C44, by material and method

tetragonal PbTiO3 (P4mm)
- calculated, PBE+U: 36.65 GPa
- calculated, DFT-LDA: 62.59 GPa
- calculated, DFT (PBEsol): 56.51 GPa
- calculated, r2SCAN meta-GGA: 51.3 GPa
- calculated, DFT (PBE): 34.12 GPa
- experiment: 65 GPa (perovskite, 300 K, Brillouin scattering)
- experiment: 71 GPa (single crystal, Brillouin scattering)
- experiment: 69 GPa (tetragonal)
- experiment: 65.1 GPa (Brillouin scattering)

rock-salt EuSe
- calculated, HSE06 hybrid DFT: 23 GPa
- calculated, DFT (PBEsol): 23.6 GPa
- calculated, r2SCAN meta-GGA: 24.3 GPa
- calculated, DFT-LDA: 24.9 GPa
- calculated, DFT (PBE): 22.5 GPa
- experiment: 22.8 GPa (cubic, 77 K)

Y3Fe5O12 (Ia-3d)
- calculated, DFT (PBE): 66.2 GPa
- calculated, revPBE: 64.5 GPa
- calculated, DFT (PBEsol): 68.1 GPa
- calculated, B3LYP: 76.8 GPa
- calculated, BLYP: 65.9 GPa
- experiment: 76.5 GPa (garnet)
- experiment: 76.4 GPa (garnet, single crystal, 300 K)
- experiment: 76.6 GPa (298 K, ultrasonic velocities)
- experiment: 75.1 GPa (single crystal, 293 K, resonance of rods)

hcp Hf (P63/mmc)
- calculated, BLYP: 46.3 GPa
- calculated, PBE0: 79.5 GPa
- calculated, r²SCAN+D4: 61.1 GPa
- calculated, PET-MAD-S 1.6 (machine-learned potential): 42.25 GPa
- calculated, DFT (PBE): 53.73 GPa
- experiment: 57.9 GPa (hcp, single crystal, 173 K, contains 4.1 mass% Zr)
- experiment: 55.7 GPa

Ta2Se8I (I422)
- calculated, r²SCAN+rVV10: 2.4 GPa
- experiment: 1.4 GPa (single crystal, near the Peierls transition region, at 15 MHz, ultrasonic)

delta-WC
- calculated, HSE06 hybrid DFT: 342 GPa
- calculated, DFT-LDA: 330 GPa
- calculated, rVV10: 285 GPa
- calculated, HSEsol: 356 GPa
- calculated, vdW-DF3-opt2: 310 GPa
- experiment: 328 GPa (single crystal)

InPS4 (I-4)
- calculated, DFT-LDA: 22.33 GPa
- calculated, DFT (PBEsol): 18.86 GPa
- calculated, r2SCAN meta-GGA: 20.3 GPa
- calculated, PET-OMAD-S (machine-learned potential): 17.79 GPa
- calculated, PET-OMat-S+D3(BJ) (machine-learned potential): 21.78 GPa
- experiment: 22.8 GPa (Brillouin scattering)

tetragonal TlInSe2 (I4/mcm)
- calculated, rev-vdW-DF2: 12.7 GPa
- calculated, r2SCAN meta-GGA: 11.7 GPa
- calculated, optB88-vdW: 11.8 GPa
- calculated, DFT (PBEsol): 12.93 GPa
- calculated, LAK: 7.4 GPa
- experiment: 11.88 GPa (single crystal, ultrasonic pulse-echo overlap)

rhombohedral LaAlO3
- calculated, DFT (PBE): 92.1 GPa
- calculated, HSE06 hybrid DFT: 115.2 GPa
- calculated, vdW-DF2: 101 GPa
- calculated, PBE0: 123 GPa
- calculated, SevenNet-0 (machine-learned potential): 85.32 GPa
- experiment: 121 GPa (Brillouin scattering and ultrasound)

altaite (PbTe)
- calculated, r2SCAN meta-GGA: 15.48 GPa
- calculated, DFT-LDA: 16.03 GPa
- calculated, DFT (PBEsol): 14.91 GPa
- calculated, HSE06 hybrid DFT: 15.8 GPa
- calculated, PBE0: 15.8 GPa
- experiment: 13 GPa (302 K, ultrasonic pulse-echo)
- experiment: 13.43 GPa (altaite, 298 K)
- experiment: 13.1 GPa (single crystal)
- experiment: 13.22 GPa (rock salt, 300 K)

A15 Mo3Si (Pm-3n)
- calculated, vdW-DF2: 90.2 GPa
- calculated, DFT (PBEsol): 119.8 GPa
- calculated, DFT (PBE): 111 GPa
- calculated, r2SCAN meta-GGA: 121 GPa
- calculated, DFT-LDA: 120 GPa
- experiment: 130 GPa (single crystal, nanoindentation)

CsCl (Pm-3m)
- calculated, PET-MAD-S 1.6 (machine-learned potential): 23.56 GPa
- calculated, DFT-LDA: 13.87 GPa
- calculated, PBE+D3(BJ): 7.81 GPa
- experiment: 8.04 GPa (CsCl type, single crystal, 298 K, adiabatic)
- experiment: 8 GPa (CsCl structure, single crystal, 298 K, adiabatic, ultrasonic)
- experiment: 8.08 GPa (single crystal, 300 K)

sillenite-type Bi12GeO20
- calculated, HSE06 hybrid DFT: 20.9 GPa
- calculated, DFT (PBEsol): 26.7 GPa
- calculated, r2SCAN meta-GGA: 25.2 GPa
- calculated, PBE0: 21.6 GPa
- calculated, DFT-LDA: 29.8 GPa
- experiment: 25.5 GPa (cubic, single crystal)
- experiment: 25.52 GPa (single crystal, 300 K)

zircon-type TmPO4
- calculated, DFT (PBEsol): 82.4 GPa
- calculated, r2SCAN meta-GGA: 87.6 GPa
- calculated, HSE06 hybrid DFT: 84.4 GPa
- calculated, PBE0: 84.8 GPa
- calculated, DFT (PBE): 77.2 GPa
- experiment: 67 GPa (zircon, earlier measurement)

α-MnS (Fm-3m)
- calculated, DFT (PBEsol): 35.08 GPa
- calculated, r2SCAN meta-GGA: 46.4 GPa
- calculated, PET-OMat-S (machine-learned potential): 44.45 GPa
- experiment: 52 GPa (NaCl structure)

trigonal Se (P3221)
- calculated, DFT (PBEsol): 38.42 GPa
- calculated, DFT-LDA: 49.24 GPa
- calculated, PET-OMat-S (machine-learned potential): 10.84 GPa
- calculated, DFT (PBE): 11.78 GPa
- calculated, r2SCAN meta-GGA: 14.21 GPa
- experiment: 18.3 GPa (single crystal)
- experiment: 14.8 GPa (trigonal, single crystal, 298 K)